Ca₂MnSe₃ [Cmcm], ↑↓↑↓ spin stacking of (001) planes
functional: DFT (LDA)
calculated smallest direct gap: 0.982 eV

W₂Co₂Ni₃ [Cmmm]
functional: SevenNet-0 (machine-learned potential)
lowest optical phonon at the zone centre (negative if imaginary): -60.01 cm⁻¹

Ni₆Cu₂Sn₄BiSb [P1], in the unit cell of Ni₆Au₂Sn₄BiSb
functional: DFT (r2SCAN)
calculated band gap: 0.00 eV

ScTa₂Ga₄ [I4/mmm], in the unit cell of ScV₂Ga₄
functional: hybrid DFT (HSE06)
elastic constant C33: 427.6 GPa
elastic constant C44: 116.0 GPa
Poisson's ratio (Hill average): 0.264
longitudinal speed of sound in a polycrystal: 5.985 km/s
transverse speed of sound in a polycrystal: 3.388 km/s
elastic Debye temperature: 451.8 K

AgIn₃Sb₂Te₂ [P4̄m2]
functional: DFT (r2SCAN)
lowest optical phonon at the zone centre (negative if imaginary): 28.46 cm⁻¹

Ag2NiAu [P4/mmm], at 1.5 GPa
functional: DFT (r2SCAN)
mean Fermi velocity: 4.960 10⁵ m/s

TaPtGe [Pnma]
functional: PET-OMat-S (machine-learned potential)
shear modulus (Hill average): 55.78 GPa
Young's modulus (Hill average): 152.3 GPa
Poisson's ratio (Hill average): 0.365
longitudinal speed of sound in a polycrystal: 4.157 km/s
transverse speed of sound in a polycrystal: 1.915 km/s
elastic Debye temperature: 253.2 K

Na₄K₂I₅Cl [C2/m]
functional: WC
calculated band gap: 3.55 eV

CaMg₂S₃ [C2/c]
functional: DFT (PBEsol)
mean electronic relative permittivity: 5.492
long-wavelength refractive index (mean over directions): 2.344

HfOs₄Zn₂Ge [P4/mmm]
functional: DFT (r2SCAN)
bulk modulus: 245 GPa

zircon-type scandium(III) phosphate [I4₁/amd], uniaxial strain ε = +0.8% along [100]
functional: DFT (r2SCAN)
energy relative to the unstrained cell: 0.411 meV/atom
uniaxial stress, positive in tension: 2.060 GPa

PdAu₂ [C2/m], uniaxial strain ε = -1.2% along [010]
functional: EAM (force field)
energy relative to the unstrained cell: 0.402 meV/atom
uniaxial stress, positive in tension: -0.664 GPa

PtCdIn [P4/nmm]
functional: PET-OMat-S (machine-learned potential)
volume: 22.6 Å³/atom

BaPbCl [R3̄m]
functional: r2SCAN+D3(BJ)
shear modulus (Hill average): 15.54 GPa
Young's modulus (Hill average): 40.41 GPa
elastic constant C11: 55.41 GPa
elastic constant C12: 29.54 GPa
elastic constant C13: 22.42 GPa
elastic constant C33: 46.97 GPa

Ba₂AgB₂O₆ [C2/m]
functional: LAK
density of states within about 0.4 eV of the Fermi level: 0.114 states/eV per atom

Au₃Cu₃Sn₂ [Pmmm]
functional: PET-OMat-S (machine-learned potential)
bulk modulus: 98 GPa

Al₂SbBi [P4̄m2]
functional: DFT (LDA)
shear modulus (Hill average): 27.54 GPa
Young's modulus (Hill average): 70.01 GPa
elastic constant C11: 93.28 GPa
elastic constant C12: 21.45 GPa
elastic constant C13: 38.32 GPa

Hf2TiVO8 [Immm]
functional: SevenNet-l3i5 (machine-learned potential)
volume: 11.6 Å³/atom

VNbWRu₃ [P4mm], under biaxial strain of +1.6% in the (001) plane
functional: DFT (LDA)
density of states within about 0.2 eV of the Fermi level: 0.968 states/eV per atom

TiCo2Al [P4/mmm], on the lattice of TiRu2Al
functional: DFT (PBEsol)
magnetic moment: 0.27 μB/atom
expt.: unstrained TiCo2Al (Fm-3m): saturation moment per atom = 0.177 μB (at 4.2 or 5 K)

PbBiPO₆ [P312], in the unit cell of BaBiPO₆
functional: DFT (PBEsol)
bulk modulus: 80 GPa

scheelite-type CaMoO4 [I41/a]
functional: r2SCAN+rVV10
volume: 12.7 Å³/atom
expt.: volume = 12.99 Å³/atom (298 K, diffraction)

Sr₂WInO₆ [Fm3̄m]
functional: PET-OMat-S (machine-learned potential)
volume: 14.1 Å³/atom

InAlTe2 [Cm]
functional: hybrid DFT (HSE06)
calculated smallest direct gap: 1.036 eV